Computed values

- NaRhCl6 (space group R-3): hybrid DFT (HSE06) V/N 23.9 A^3/atom
- AlB₃N₄ (space group P4̄m2, tetragonal), under an applied pressure of 12 GPa: DFT-PBEsol V/N 6.7 A^3/atom
- SnPb₄Te₅ (space group R3̄m, rhombohedral), -2% biaxial strain parallel to (0001): DFT-PBEsol V/N 32.3 A^3/atom
- Cs2CdGeCl6 (space group Fm-3m): HSE12 V/N 29.7 A^3/atom
- Pb2GeSeTe2 (space group Imm2): DFT (r2SCAN) V/N 31.1 A^3/atom
- ordered Ta₀.₅Nb₀.₅N (space group Pmc2₁, orthorhombic): PET-OMAD-S (machine-learned potential) V/N 12.7 A^3/atom
- Mo₄CoNb₃ (space group P4/mmm, tetragonal): MACE-MPA-0 (machine-learned potential) V/N 16.0 A^3/atom
- Zr2IrCo3 (space group R-3m): hybrid DFT (HSE06) V/N 14.1 A^3/atom
- ZrScN₂ (space group R3̄m, rhombohedral): DFT (r2SCAN) V/N 11.7 A^3/atom
- GeSi₈C (space group R3m, rhombohedral), +0.5% biaxial strain parallel to (101̄0): DFT-PBEsol V/N 18.4 A^3/atom
- AuSrO₂ (space group C2/m, monoclinic): DFT-PBEsol V/N 15.5 A^3/atom
- HgSn₂Pb₂Se₅ (space group Cm, monoclinic): DFT-PBEsol V/N 27.0 A^3/atom
- ZnSrO₂ (space group P4/mmm, tetragonal): DFT (r2SCAN) V/N 13.8 A^3/atom [measured: ZnSrO2 (Pnma): volume 13.90 Å³/atom (diffraction)]
- Sn₂Si₃C₄Ge (space group R3m, rhombohedral): PET-OMAD-S (machine-learned potential) V/N 14.4 A^3/atom
- Cu₂SrF₆ (space group P3̄1m, trigonal): DFT (r2SCAN) V/N 14.0 A^3/atom
- ZrCoAs (space group F-43m), -1.2% biaxial strain in the (001) plane: SCAN0 V/N 15.5 A^3/atom